Compound; Symmetry; Case; Theory; Remark; Calculated Eg [eV]; experimental value
orthorhombic Mg1 O6 W2; #31; -; r2SCAN+U; -; 0.83; -
rhombohedral Bi2 Cd1 O6 Ti1; #146; -; HSE06; -; 3.94; -
stannite Ag2CdGeSe4; -; -; HSE06; -; 0.88; -
orthorhombic Ag2 Hf1 Rb2 Se4; #21; -; r2SCAN+rVV10; -; 2.06; -
orthorhombic Ge1 Mg1 N4 Sr3; #52; -; r²SCAN; -; 1.98; -
hexagonal As2 Ba3 P1; #189; -; HSE06; -; 1.01; -
cubic Sb1 Si53; #216; -; HSE06; -; 0.00; -
tetragonal Ag1 Ga1 Hg2 S4; #121; -; QSGW; -; 1.66; -
Lu17Al6ZrO36; P1; -; HSE06; -; 1.29; -
rhombohedral ordered Bi2Te1.5S1.5; #160; -; HSE06; -; 0.75; Bi2Te1.5S1.5 (alloy, R-3m): band gap 0.2 eV (ARPES at 10-80 K)
monoclinic Ga8 O19 Sr8; #8; -; HSE06; -; 3.22; -
orthorhombic Ba1 Sc2 Te4; #62; -; HSE06; -; 1.04; -
wurtzite indium monoantimonide; -; -; HSE06; -; 0.36; InSb (cubic, F-43m): band gap 0.18 eV (300 K)
1T-VSe2; P-3m1; -; r2SCAN+rVV10; -; 0.00; -
hexagonal Mo1 N2 Y1; #194; -; HSE06; -; 0.00; -
cubic Bi1 Rb3 Se3; #198; -; r2SCANh; -; 2.99; -
monoclinic Gd5 O12 Ru2; #12; -; HSE06; -; 2.11; -
rhombohedral Bi1 O3 Y1; #161; start: r²SCAN; GW (G₀W₀@r2SCAN); -; 4.66; Bi1 O3 Y1 (defective fluorite-type cubic, Fm-3m): smallest direct gap 3.6 eV (film, spectroscopic ellipsometry and optical transmission)
Ba2MnGe2O7; P-421m; -; HSE06; -; 3.56; -
RhAsSe; P213; -; HSE06; -; 1.53; -
Sm2O2Te; I4/mmm; -; HSE06; 4f levels left out; 2.06; -
orthorhombic Cu2 Ge1 Se2 Te1; #44; -; r²SCAN; -; 0.00; -
triclinic Ge8 Mg15 N32 Si8 Sn1; #1; -; r2SCANh; -; 1.73; -
triclinic As8 Ge16 P24 Sn1 Zn15; #1; spin-paired calculation; r2SCANh; -; 0.70; -
orthorhombic Cu2 In2 S5 Zn1; #20; -; HSE06; -; 1.49; -
monoclinic Ge1 Sc2 Te4; #12; -; HSE06; -; 1.46; -
monoclinic Ge1 Li2 N2; #14; -; r²SCAN; -; 3.40; -
monoclinic Ba1 Ga2 Pt2; #14; -; r²SCAN; -; 0.00; -
cotunnite hafnium(IV) oxide; -; -; QSGW; -; 6.44; HfO2 (amorphous): band gap 5.7 eV (electron energy loss spectroscopy)
monoclinic In5 Ni2 Sc4; #10; -; r²SCAN; -; 0.00; -
orthorhombic Cu1 In1 S1 Te1; #24; -; HSE06+D3; -; 1.01; -
tetragonal Ag2 Ba1 Mg9; #141; -; HSE06; -; 0.00; -